Computed values

Calculations on NbS2Cl2 (C2/m, monoclinic) with PBE+D3(BJ) (remark: doubtful) yield a mh* (harmonic average over directions) of 2.129 m_0.
With PBEsol, we obtain for W3Mo2Si10 (C2/m) (+1% uniaxial strain along [010]) a lattice parameter a of 12.36 Å, a unit-cell parameter b of 3.232 Å, a lattice parameter c of 10.09 Å, a mass density of 8.446 g/cm^3, a ⟨dNN⟩ of 2.590 Å and a shortest center-to-vertex distance in the W coordination polyhedron of 2.611 Å.
Calculations on CuAu-ordered Ga2SbAs (P-4m2, tetragonal) (+2.25% (100) biaxial strain) with PBEsol yield a V/N of 27 Å3/atom.
Calculations on CdZnCl4 (C2/m, monoclinic) (+1.2% (100) biaxial strain) with HSE06@PBE yield a calculated bandgap energy of 4.9 eV.
With optB88-vdW, we obtain for Mo2STe3 (Imm2, orthorhombic) an effective mass of electrons of 0.67 m_0.
Calculations on SnSi4C (Cm, monoclinic) (-2.25% biaxial strain in (010), no Poisson relaxation) with PBE yield a ⟨dNN⟩ of 2.113 Å, a shortest center-to-vertex distance in the Si coordination polyhedron of 1.852 Å and a d_max from Si to its first coordination shell of 2.533 Å.
With PET-OMAD-S (machine-learned potential), we obtain for gallium nitride (uniaxial [1-100] strain of -2.4%) a lowest zone-center optical phonon frequency (negative if imaginary) of 129.3 cm-1.
Calculations on a nanosheet of PTeAsSe2 (uniaxial strain of +6% in the sheet plane, transverse to the shortest primitive vector, no Poisson relaxation) with MACE-MPA-0 (machine-learned potential) (remark: doubtful: it relaxed to a cell whose proportions differ from the given one's by over 8%) yield a total energy per atom referenced to zero strain of -0.992 meV atom⁻¹ and a 2D uniaxial stress σ (positive in tension) of -0.148 N/m.
With PBEsol, we obtain for TiAl3O6 (R3) an average DOS within approximately ±0.2 eV of the Fermi level of 0.474 states/eV per atom, a spin polarization around the Fermi energy of 100 % and a largest local magnetic moment (spin contribution) of 0.664 μ_B.
With PBE+D3(BJ), we obtain for copper indium oxide (P3m1, trigonal) (uniaxial [0001] strain of +2%) a V/N of 14 Å3/atom. Experiment gives unstrained CuInO2 (R-3m) a volume of 13.60 Å³/atom (diffraction).
Calculations on orthorhombic magnesium silicon nitride (Pna21, orthorhombic) with AM05 (remark: doubtful: it includes the strain energy of another functional's geometry) yield a heat of formation of -1.3 eV/atom.
Calculations on SnReS2Te2 (Pmn21, orthorhombic) with LAK yield an average DOS within approximately ±0.4 eV of the Fermi level of 0.413 states/eV per atom.
Calculations on In4PAs2Sb (I-42m, tetragonal) with r2SCAN (remark: without LO-TO splitting) yield a top zone-centre optical mode of 309 cm-1.
With PBEsol, we obtain for a nanosheet of HfSn2Se6 (ε_biax = +1.5% in plane) a ⟨dNN⟩ of 2.695 Å, a vertical distance between the top and bottom atoms of 3.137 Å, a shortest center-to-vertex distance in the Hf coordination polyhedron of 2.679 Å and a d_max from Hf to its first coordination shell of 2.710 Å.
With PBE0@PBE, we obtain for AgH4YO4 (P2/m) (on the lattice of AgH4BiO4) a calculated minimum direct energy gap of 4.143 eV.
Calculations on Ag2CO3 (C2/m) with GLLB-SC yield a calculated bandgap energy of 1.6 eV. Experiment gives Ag2CO3 (monoclinic, P21/m) a band gap of 2.5 eV.